Computed values

DFT (PBE) run on Mg2Cd2ZnHg3Te8 (space group Cm) finished: volume = 35.1 Å³ per atom
HSE06@PBE run on diaspore (HAlO2), (010) slab, 4.3 Å slab finished: calculated smallest direct gap = 5.821 eV
HSE06 hybrid DFT run on InAlAsSb (space group P3m1), (11-20) surface, 8.6 Å film finished: electron affinity = 3.60 eV
DFT (PBEsol) run on MgSn2Br6 (10-10) surface (space group #162), 6.2 Å slab finished: ionization energy = 6.05 eV
r2SCAN meta-GGA run on SrSnO3 (strontium stannate) (space group #148), substitutional In impurity at the Sn site (In_Sn), 1 out of 6 finished: net spin moment of the cell = 1 μB, largest spin moment on one atom = 0.149 μB
r2SCAN meta-GGA run on Ge2N2O, (110)-oriented film, t ≈ 9 Å, outermost N atoms replaced with As finished: ionization energy = 5.64 eV
vdW-DF-cx run on PbBrI (space group R3m), sheet, 2 layers (remark: doubtful) finished: electron affinity = 3.58 eV
HSE06 hybrid DFT run on zinc blende cadmium oxide (110) surface, 10.8 Å slab finished: calculated smallest direct gap = 1.496 eV; vs observed: bulk CdO (rock salt, Fm-3m): smallest direct gap 2.3 eV
PET-OMAD-S (machine-learned potential) run on RbLaCl4 (space group #166) finished: volume = 31.0 Å³ per atom
TPSS run on spinel CdGa2O4 (space group Fd-3m) (remark: doubtful: it includes the strain energy of another functional's geometry) finished: formation energy = -1.70 eV per atom; vs observed: formation enthalpy -324.1 kcal/mol (298 K)
DFT-LDA run on In2GaP3 (space group I-4m2) finished: calculated smallest direct gap = 0.655 eV
r2SCAN+rVV10 run on B3 aluminum phosphide (110) surface, 9.7 Å slab finished: surface energy = 1.18 J/m²
rVV10 run on ordered W0.5Mo0.5S1.75Te0.25 (space group #156), substitutional N impurity at the S site (N_S) (site 5 of 7), 1 out of 21 finished: calculated gap between filled and empty levels = 0.000 eV
r2SCAN+D3(BJ) run on TaWS4 (space group #6), nanosheet, 2L finished: cleavage energy = 0.53 J/m²
rev-vdW-DF2 run on 3R-gallium selenide, nanosheet, 1 monolayer finished: calculated smallest direct gap = 1.995 eV; vs observed: GaSe (R3m): band gap 3.0 eV (film, doped, 2 layers, 77 K, Scanning tunnelling spectroscopy)
r2SCAN meta-GGA run on SrMnO3 (strontium manganite) (space group #194) (remark: not the ground state) finished: magnetic moment = 0.60 μB per atom
PW91 run on Mg3RuC4 (100) surface (space group #71), 8.5 Å slab finished: density of states within about 0.2 eV of the Fermi level = 0.370 states/eV per atom
r2SCAN meta-GGA run on Li4Au2GaAs (space group #160) finished: density of states within about 0.4 eV of the Fermi level = 0.216 states/eV per atom
DFT (PBEsol) run on zinc-blende MgSe (space group F-43m), Au substituting for Mg, 1 in 27 finished: net spin moment of the cell = 0.998 μB, largest spin moment on one atom = 0.243 μB
DFT (PBE) run on HfZr2N3 (space group #10), neutral N interstitial (N_i), vs. pure elements, 24 atoms/cell finished: formation energy = 2.96 eV
DFT (PBEsol) run on ordered Ga0.5Al0.5Sb (010) surface (space group #8), 5.5 Å slab finished: mean distance to the nearest neighbour = 2.837 Å, distance between the film's outermost nuclei = 3.507 Å, shortest distance between two atoms = 2.797 Å
DFT-LDA run on beta-cobalt (111) surface, 12.0 Å slab (remark: doubtful: it includes the strain energy of another functional's geometry) finished: surface energy = 2.63 J/m²; vs observed: Co (Fm-3m): mean surface energy 1.95 J/m² (solid-vapour, near melting point)
DFT (PBEsol) run on AgO (silver(I,III) oxide) (space group #131) finished: density of states within about 0.2 eV of the Fermi level = 0.439 states/eV per atom, mean Fermi velocity = 3.613 10⁵ m/s
DFT (PBE) run on RuNiSi2, (110)-oriented film, t ≈ 8 Å, outermost Ru atoms replaced with V finished: magnetic moment = 0.23 μB per atom